How well do first-principles methods describe AgAuTe4 (P2/c)?

Bulk modulus: lab: 41.1 GPa (low-pressure monoclinic P2/c, single crystal, 300 K, high-pressure XRD) | calculated: DFT-PBE 27.4 GPa; MS2 31.6 GPa; DFT (LDA) 41.3 GPa; RPBE 16.9 GPa; optB88-vdW 34.6 GPa; revPBE+D3, Reuss's bound, as under hydrostatic pressure 29.2 GPa; vdW-DF2, Reuss's bound, as under hydrostatic pressure 22.7 GPa; PBE0 29.4 GPa; OFR2, Reuss's bound, as under hydrostatic pressure 33.3 GPa; r2SCAN+rVV10, Reuss's bound, as under hydrostatic pressure 34.9 GPa; HSE06, Reuss's bound, as under hydrostatic pressure 26.4 GPa; BLYP, Reuss's bound, as under hydrostatic pressure 13.7 GPa; PBE+D3 40.2 GPa; DFT-HSE06 28.6 GPa
Density: lab: 8.17 g/cm³ (sylvanite, calculated from lattice constants, X-ray cell); 8.16 g/cm³ (sylvanite, from specific gravity) | calculated: DFT-PBE 7.66 g/cm³; DFT-r2SCAN 7.661 g/cm³; vdW-DF3-opt2 8.08 g/cm³; r2SCAN+rVV10 7.95 g/cm³; DFT-PBEsol 8.389 g/cm³